Computed values

Task: estimate the PBEsol result for Ru5RhPt2 (P3m1).
Answer: formation energy from the elements 0.00 eV per atom

Task: estimate the PET-OMat-S (machine-learned potential) result for FePtP6 (C2/m).
Answer: formation energy from the elements -0.52 eV per atom

Task: estimate the LDA result for Sn2H6Cl5SeTa (Cmc21) (remark: doubtful: it includes the strain energy of another functional's geometry).
Answer: formation energy from the elements -0.54 eV per atom

Task: estimate the PET-OMat-S (machine-learned potential) result for Co3CuSe4S4 (C2/m) (remark: doubtful: it includes the strain energy of another functional's geometry).
Answer: formation energy from the elements -0.23 eV per atom

Q: What does PBEsol give for In3B3P2Sb3As (P1)?
A: The formation energy from the elements is 0.30 eV per atom.

Q: What does SCAN+rVV10 give for CS2 (carbon disulfide) (P42/mnm)?
A: The formation energy from the elements is 0.23 eV per atom.

Task: estimate the MACE-MPA-0 (machine-learned potential) result for Ni5AgCu4Bi2 (Cm).
Answer: formation energy from the elements 0.18 eV per atom

Q: What does rev-vdW-DF2 give for MgSn2I6 (C2/m)?
A: The formation energy from the elements is -1.00 eV per atom.

Q: What does PBEsol give for ZrAgPb (I4/mmm)?
A: The formation energy from the elements is -0.12 eV per atom.

Q: What does PET-MAD-S 1.6 (machine-learned potential) give for PbTa6C3Ge4 (R3m)?
A: The formation energy from the elements is 0.47 eV per atom.

Task: estimate the PBEsol result for Ga2AlAsP2 (C2221).
Answer: formation energy from the elements -0.42 eV per atom

Q: What does WC give for Ga9In3N2 (P-3m1) (remark: doubtful: it includes the strain energy of another functional's geometry)?
A: The formation energy from the elements is 0.10 eV per atom.

Task: estimate the r2SCAN result for Zn2Hf7O16 (R-3).
Answer: formation energy from the elements -3.45 eV per atom

Q: What does r2SCAN give for Zr2AuNiCu2In2 (P-4m2)?
A: The formation energy from the elements is -0.40 eV per atom.

Q: What does r2SCAN give for In2Hf2O7 (C2/m)?
A: The formation energy from the elements is -2.73 eV per atom.

Q: What does LDA give for SnGe4Se5 (Immm) (remark: doubtful: it includes the strain energy of another functional's geometry)?
A: The formation energy from the elements is -0.30 eV per atom.

Task: estimate the SCAN+rVV10 result for Nb4Pt3Rh (Pmmm) (remark: doubtful: it includes the strain energy of another functional's geometry).
Answer: formation energy from the elements -0.81 eV per atom

Task: estimate the LDA result for Sc5Pb4 (C2/m).
Answer: formation energy from the elements -0.47 eV per atom

Task: estimate the r2SCAN+SOC result for Cu9In2Ge (I4/mmm) (I4/mmm order with 67% unlike pairs) (remark: doubtful: it includes the strain energy of another functional's geometry).
Answer: formation energy from the elements 0.04 eV per atom

Task: estimate the rSCAN result for CsNa2P (R3m) (remark: doubtful: it includes the strain energy of another functional's geometry).
Answer: formation energy from the elements -0.36 eV per atom

Q: What does PBEsol give for zircon-type LuPO4 (I41/amd)?
A: The formation energy from the elements is -3.10 eV per atom.
As measured, LuPO4 (I41/amd) has a formation enthalpy of -1956 kJ/mol (powder, 298.15 K, oxide-melt solution calorimetry).

Q: What does RPA@r2SCAN give for HfPdPtAl (F-43m)?
A: The formation energy from the elements is -0.96 eV per atom.

Q: What does MS1 give for TiNbCo5Ni (Pmm2) (remark: doubtful: it includes the strain energy of another functional's geometry)?
A: The formation energy from the elements is -0.29 eV per atom.

Q: What does vdW-DF3-opt1 give for Zr4TaGe3 (I4/mcm)?
A: The formation energy from the elements is -0.77 eV per atom.

Task: estimate the BEEF-vdW result for AuSnSb (P213).
Answer: formation energy from the elements -0.06 eV per atom

Task: estimate the PET-OMat-S (machine-learned potential) result for Cd4Zn4Se7Te (P3m1).
Answer: formation energy from the elements -0.61 eV per atom

Task: estimate the LDA result for Y3Lu3Ta2O14 (C2) (remark: doubtful: it includes the strain energy of another functional's geometry).
Answer: formation energy from the elements -3.75 eV per atom

Task: estimate the MACE-MPA-0 (machine-learned potential) result for CsRbCu4As2 (Pmm2).
Answer: formation energy from the elements -0.16 eV per atom

Q: What does LDA give for Ag2ZrWO6 (R3) (remark: doubtful: it includes the strain energy of another functional's geometry)?
A: The formation energy from the elements is -2.10 eV per atom.

Q: What does PET-MAD-S 1.6 (machine-learned potential) give for In2Ga4PSb5 (P3m1)?
A: The formation energy from the elements is -0.19 eV per atom.

Task: estimate the PBEsol result for KNbS3 (Amm2).
Answer: formation energy from the elements -1.02 eV per atom

Task: estimate the PBEsol+D3 result for Al2GaP2As (I4mm) (remark: doubtful: it includes the strain energy of another functional's geometry).
Answer: formation energy from the elements -0.24 eV per atom